We ran MACE-MPA-0 (machine-learned potential) on HfV3Si2C6 (P3m1) and found that its volume is 11.9 Å3/atom.
When Cd2Zn2S3Se (Amm2) is calculated with Stillinger-Weber (force field), the Voigt–Reuss–Hill shear modulus is 34.95 GPa, the Young's modulus (Voigt–Reuss–Hill average) is 89.62 GPa, the Poisson's ratio from the Hill-averaged bulk and shear moduli is 0.282, the longitudinal sound velocity v_l (polycrystalline) is 4.904 km s⁻¹, the v_t (polycrystal) is 2.702 km s⁻¹ and the Θ_D (elastic) is 315.2 K.
We ran r²SCAN on Ga₄P₂AsSb (#121) and found that its softest optical mode frequency at q = 0 (negative if unstable) is 85.50 1/cm, its orientation-averaged phonon thermal conductivity at room temperature is 29.23 W m⁻¹ K⁻¹, its κ_L perpendicular to c at room temperature is 30.59 W m⁻¹ K⁻¹, its lattice thermal conductivity κ_L along c at room temperature is 26.51 W m⁻¹ K⁻¹ and its directionally averaged lattice thermal conductivity at room temperature without isotope scattering is 29.93 W m⁻¹ K⁻¹.
We ran r2SCAN+SOC on Ta₄Nb₃ (#139) and found that its computed band-gap energy is 0.00 eV.
When InAlTe₃ (#11) (with the lattice vectors of BiAlTe₃) is calculated with PBEsol, the computed band-gap energy is 0.47 eV.
We ran PBEsol+D3(BJ) on LaLuAg₂Cu₂Zn₆ (#44) (remark: doubtful: it includes the strain energy of another functional's geometry) and found that its E_f is -0.22 eV/atom.
When HfTaAg (P4/nmm) is calculated with mBEEF, the N(E) within ~0.2 eV of E_F is 0.767 states/eV per atom.
When CdPtH6 (R-3) is calculated with rSCAN (remark: doubtful: it includes the strain energy of another functional's geometry), the E_f is 0.03 eV/atom.
When Rb2LuGaCl6 (R-3) is calculated with optB88-vdW, the volume is 30.9 Å3/atom.
When Cu₂InScO₄ (#12) is calculated with LDA, the volume is 12.9 Å3/atom.
We ran PBEsol on ScAgSn₂ (#123) and found that its N(E) within ~0.2 eV of E_F is 0.482 states/eV per atom, its Voigt–Reuss–Hill shear modulus is 23.15 GPa, its Young's modulus (Voigt–Reuss–Hill average) is 63.41 GPa, its C11 is 101.7 GPa, its C12 is 80.53 GPa and its C13 is 59.05 GPa.
When Li₂Pb₂Se₃ (#12) is calculated with PBEsol, the volume is 24.6 Å3/atom.
When SrCa₃Te₂S₂ (#65) is calculated with v2-sregTM (remark: doubtful), the effective mass of electrons is 0.36 m_e.
When Ga₄C₃ (#166) (biaxial ε_∥ = -0.8%, (0001) plane) is calculated with mBJ, the computed minimum direct band gap is 1.800 eV.
When AlSb is calculated with PBEsol+D3(BJ) (remark: without LO-TO splitting), the maximum zone-center phonon frequency (no LO-TO splitting) is 330 1/cm. Measurements on it find a highest zone-centre phonon of 319 cm⁻¹ (infrared reststrahlen reflectivity).
When TaAu₃ (#139) is calculated with PBEsol, the volume is 16.9 Å3/atom.